Formula  Symmetry  Case  experimental value  Method  Remark  Result
CsSbO2  C2/c  (001)-oriented surface, 9.4 Å thin film  -  LAK  doubtful: it includes the strain energy of another functional's geometry  surface energy per unit area 0.3 J/m^2
Al6SbAs4P  Cm  -  -  PBEsol  -  conduction-band effective mass 0.16 m_0
WSe2  -  neutral Se vacancy (V(Se)) in a sheet, 36-atom cell, W-rich growth conditions  -  PET-OMat-S (machine-learned potential)  -  defect formation energy 2.1 eV
Ge3Si7  C2  P substituting for Ge (site 1 of 2), 1 in 9  -  PBE  -  unit-cell parameter a 12.35 Å; lattice parameter b 5.523 Å; c 8.708 Å; average nearest-neighbor distance at the 4-coordinate dopant site 2.357 Å; relative change in mean atomic volume -1.340 %
Sc3InAl2N6  P4mm  neutral interstitial N (N(i)), simulation box of 48 atoms  -  r2SCAN  -  calculated E_LUMO − E_HOMO 0.000 eV
ordered In0.5Ga0.5Se  -  substitutional Pb impurity at the In site (Pb(In)) in a sheet, site fraction 1/8  -  HSE06@PBE  doubtful  VBM depth below vacuum 5.0 eV
W2TiVO8  Cmmm  -  -  PBE  doubtful  formation energy -2.3 eV atom⁻¹
Ti2Sn3S5Se5  P3m1  -  -  PBE+D3(BJ)  -  formation energy -0.7 eV atom⁻¹
TaS2  -  Nb substituting for Ta in a sheet, 14.3% Nb  -  RPBE  -  work function 5.1 eV
Hg2PBr  R3m  (11-20)-oriented surface, 4.3 Å thin film  -  PW91  -  calculated lowest direct band-gap energy E_dir 2.457 eV
ordered GaSe0.25S0.75  P3m1  substitutional Cl impurity at the Se site (Cl(Se)), site fraction 1/4  -  MACE-MPA-0+D3(BJ) (machine-learned potential)  -  ΔE_sub -0.3 eV
RhGe  Pnma  (001)-oriented surface, 6.5 Å thin film  -  LDA  doubtful: it includes the strain energy of another functional's geometry  surface energy per unit area 1.9 J/m^2
Be2CdZnTe3Se  Cm  (010)-oriented surface, 4.1 Å thin film  -  LDA  -  electron affinity 3.0 eV
Ru4Cu3Al3  C2/m  -  -  PET-OMat-S (machine-learned potential)  -  mean atomic volume 13 Å³ per atom
SnGe2SiO8  P2  -  -  SevenNet-0 (machine-learned potential)  -  B0 209 GPa
Li2TaNbO6  R3  neutral Nb vacancy (V(Nb)), 40-atom cell, chemical potentials of the pure elements  -  PBE  -  defect formation energy 17.1 eV
BaClBr  P4/nmm  (100)-oriented surface, 7.4 Å thin film  -  SCAN  doubtful: it includes the strain energy of another functional's geometry  surface energy per unit area 0.3 J/m^2
SnSb2Te4  R-3m  -  volume 31.94 Å³/atom (diffraction)  rev-vdW-DF2  -  mean atomic volume 33 Å³ per atom
NiFe  P-6m2  (11-20)-oriented surface, 6.2 Å thin film  -  r2SCAN+rVV10  doubtful: it includes the strain energy of another functional's geometry  surface energy per unit area 2.5 J/m^2
ordered Si0.5Sn0.5  P6_3/mmc  (11-20)-oriented surface, 7.6 Å thin film  -  PBEsol  -  nearest-neighbor distance averaged over all atoms 2.741 Å; z_max − z_min of the slab's atomic positions 6.073 Å; shortest interatomic distance 2.700 Å
PtS2  P-3m1  freestanding sheet, 2L  PtS2 (1T layered, P-3m1): band gap 1.03 eV (few layers, film, 3.8 nm, 77 K, STS)  HSE06  -  calculated band gap 1.5 eV
BaPSe3  P21/c  (010) surface, 16.3 Å film  -  PW91  -  work function 4.4 eV
LiCrRu2  Fm-3m  (110) surface, 8.2 Å film  -  MACE-MPA-0 (machine-learned potential)  -  surface energy per unit area 1.8 J/m^2
ordered GeSe0.5S0.5  -  freestanding sheet  -  HSEsol  -  calculated band gap 1.6 eV